Simulation summary

compound; space group; case; functional; result; measured
GeSi7; Pmm2; -; AM05; volume per atom 20.4 Å3/atom; -
ordered NiGe0.25Si0.75; #4; -; SCAN; density of states within about 0.4 eV of the Fermi energy 0.264 states/eV per atom; -
perovskite CoSrO3; -; -1% biaxial strain in the (111) plane; PBEsol; volume per atom 10.7 Å3/atom; unstrained CoSrO3 (Pm-3m): volume = 11.23 Å³/atom (diffraction)
lead iron titanium oxide PbFe2TiO6; #146; on the lattice of BaFe2TiO6; TPSS; largest atomic spin magnetic moment 3.776 μ_B; -